Calculations on a 2D form of GaSbSe₂Te (+4.5% equibiaxial in-plane strain) with PET-MAD-S 1.6 (machine-learned potential) yield a lowest optical phonon frequency at Γ (imaginary shown as negative) of -34.50 1/cm.

Calculations on Y₂SSe₂ [P-6m2, No. 187] with GGA-PBEsol yield a ΔHf of -1.7 eV per atom.

With PET-OMAD-S (machine-learned potential), we obtain for AlGaP₂ [P-4m2, No. 115] a volume of 20 Å3/atom.

With revPBE+D3(BJ), we obtain for AgTe₃ [Im-3m, No. 229] (+1.5% strain along [111], no Poisson relaxation) a computed Eg of 0.0 eV. As measured, unstrained AgTe3 (phase not stated) has a band gap of 0 eV (a metal, no gap).

With GGA-PBE, we obtain for Pb₆SSe₂Te₃ [C2, No. 5] (+0.8% (100) biaxial strain) a unit cell dimension a of 7.748 Å, a b-axis lattice constant of 13.72 Å, a length of lattice vector c of 7.860 Å, a density of 7.674 g/cm³, an average distance from each atom to its closest neighbor of 3.027 Å and a minimum first-shell distance around Pb of 2.890 Å.

Calculations on AlB2P3 [P3m1] with PET-MAD-S 1.6 (machine-learned potential) yield a ΔHf of -0.3 eV per atom.

Calculations on BaPbZr₂O₆ [P4/mmm, No. 123] with GGA-PBEsol yield a computed Eg of 3.3 eV.

Calculations on 2H-CuGaO₂ (+1% (0001) biaxial strain) with GGA-PBE yield a lowest optical phonon frequency at Γ (imaginary shown as negative) of 49.38 1/cm, a mean electronic dielectric constant ε∞ of 5.763 and a static refractive index n(0) averaged over directions of 2.401.

With MACE-MPA-0 (machine-learned potential), we obtain for Fe₂Pt₃Pd₃ [P4mm, No. 99] a ΔHf of -0.2 eV per atom.

With PBE+D3(BJ), we obtain for Al₄Se₃S [P3m1, No. 156] (remark: doubtful) a volume of 24 Å3/atom.

Calculations on RuO2 [P42/mnm] (+1.2% biaxial strain in the (001) plane) with r²SCAN yield a volume of 11 Å3/atom. In the lab, unstrained RuO2 (P42/mnm) shows a volume of 10.46 Å³/atom (diffraction).

With GGA-PBEsol, we obtain for Nb₄AlSiC₂ [Pm, No. 6] (20 GPa) a volume of 13 Å3/atom.

With WC, we obtain for InAl₂As₂Sb [Cm, No. 8] (with the lattice vectors of GaAl₂As₂Sb) a computed Eg of 0.9 eV.

With GGA-PBE, we obtain for Pt₃NiSi₄ [Pm, No. 6] (+2% (001) biaxial strain) a unit cell dimension a of 5.610 Å, a b-axis lattice constant of 3.641 Å, a length of lattice vector c of 5.836 Å, a density of 10.54 g/cm³, an average distance from each atom to its closest neighbor of 2.394 Å and a minimum first-shell distance around Si of 2.369 Å.

With GGA-PBEsol, we obtain for NbSiC₂ [P3m1, No. 156] a volume of 12 Å3/atom.

Calculations on ScInN₂ [P4/mmm, No. 123] with GGA-PBEsol yield a unit cell dimension a of 3.214 Å, a length of lattice vector c of 4.600 Å, a density of 6.564 g/cm³, an average distance from each atom to its closest neighbor of 2.272 Å, a minimum first-shell distance around Sc of 2.272 Å and a longest Sc–neighbour distance in the first coordination sphere of 2.300 Å.

With PBE+D3(BJ), we obtain for NbPtSe₂Te₂ [P2/m, No. 10] (1 GPa) a density of states within about 0.2 eV of the Fermi energy of 0.730 states/eV per atom.

Calculations on a sheet of GeSSe (+2% biaxial strain in its plane) with GGA-PBEsol yield an average distance from each atom to its closest neighbor of 2.486 Å, a thickness d from the bottommost to the topmost atom of 2.860 Å, a minimum first-shell distance around Ge of 2.458 Å and a longest Ge–neighbour distance in the first coordination sphere of 2.540 Å.

With MACE-MPA-0 (machine-learned potential), we obtain for Mg2GeSiO6 [R3] a lowest optical phonon frequency at Γ (imaginary shown as negative) of 228.0 1/cm.

With r²SCAN, we obtain for CeS [Fm-3m, No. 225] (remark: doubtful) a density of states within about 0.2 eV of the Fermi energy of 1.828 states/eV per atom.

With GGA-PBE, we obtain for Sr₂HfSnO₆ [C2/m, No. 12] (1.5 GPa) a unit cell dimension a of 9.998 Å, a b-axis lattice constant of 5.787 Å, a length of lattice vector c of 5.811 Å, a density of 6.896 g/cm³, an average distance from each atom to its closest neighbor of 2.164 Å and a minimum first-shell distance around Sn of 2.079 Å.

Calculations on CdMnSe₂ [Pm, No. 6] with r²SCAN yield a maximum atom-resolved spin moment of 4.386 Bohr magnetons.

Calculations on BaSrTi₂O₆ [P4/mmm, No. 123] with revPBE yield a computed Eg of 1.8 eV. When Ba0.5Sr0.5TiO3 (alloy, Pm-3m) is measured, the optical gap is 3.05 eV (film, spin-coated at 5500 rpm on Si(100), annealed 850 C, reflectance Tauc plot).

With SCAN, we obtain for Ti₂PtCo [P4/mmm, No. 123] (remark: doubtful: it includes the strain energy of another functional's geometry) a ΔHf of -0.7 eV per atom.